First-principles data

Task: estimate the r²SCAN result for LiGeTaO5 in Cc.
Answer: average volume per atom 13 A^3/atom
When LiGeTaO5 (C2/c) is measured, the volume is 12.53 Å³/atom (293 K, diffraction).